We ran PBE0@PBE on K2TaNbO6 (Amm2) and found that its calculated band gap is 4.50 eV. Measurements on KTa0.5Nb0.5O3 (alloy) find a band gap of 3.6 eV.
We ran PBE+U on monoclinic CuZnV₂O₇ (C2) and found that its largest spin moment on one atom is 0.590 μB.
When trigonal TiSnSi₂O₈ (P3) (at 4 GPa) is calculated with optB88-vdW, the calculated band gap is 3.69 eV.
When trigonal ordered Si₀.₂₅Ge₀.₇₅ (P3m1) (+1.5% biaxial strain in the (0001) plane) is calculated with DFT-LDA, the strain normal to the (0001) plane is -0.523 %.
We ran SevenNet-0 (machine-learned potential) on Ba4CdO5 (I4/mmm) and found that its volume is 20.6 Å³ per atom.
We ran GFN1-xTB (tight binding) on 2H-carborundum (P6₃mc) (+1.6% biaxial strain in the (10-10) plane) and found that its mean electron effective mass is 0.56 electron masses. Experiment gives unstrained SiC (α, wurtzite, P63mc) an electron mass of 0.6 m_e.
We ran SCAN on clinocervantite (antimony(III,V) oxide) (-3% uniaxial strain along [100]) and found that its calculated smallest direct gap is 2.785 eV. In experiments on unstrained SbO2 (Pna21), the band gap is 3.26 eV (powder, UV-vis absorption at room temperature).
When monoclinic ordered Zr₀.₆Ti₀.₄N (C2/m) (-1.5% biaxial strain in the (100) plane) is calculated with rev-vdW-DF2, the density of states within about 0.2 eV of the Fermi level is 0.393 states/eV per atom.
When rhombohedral ordered Sc₀.₅In₀.₅N (R3̄m) is calculated with TPSS, the hole mass (harmonic mean over directions) is 0.413 m_e.
We ran r²SCAN on rhombohedral LaNiO₃ and found that its net magnetic moment is 0.20 μB per atom.
When HfNb3N4 (Pm-3m) is calculated with GGA-PBEsol, the density of states within about 0.2 eV of the Fermi level is 0.457 states/eV per atom.
When anti-Ruddlesden-Popper Ba₄Sb₂O (+3% uniaxial strain along [110]) is calculated with r²SCAN, the energy relative to the unstrained cell is 5.684 meV/atom and the uniaxial stress, positive in tension is 1.700 GPa.